Computed values

As measured, BiInO3 (Pna21) has a volume of 13.99 Å³/atom (diffraction). Within DFT-r2SCAN, bismuth indate in R-3 is found to have a mean atomic volume of 14.3 Å3/atom.

Within DFT-r2SCAN, Na4Bi2O5 in P-3m1 is found to have a mean atomic volume of 16.9 Å3/atom.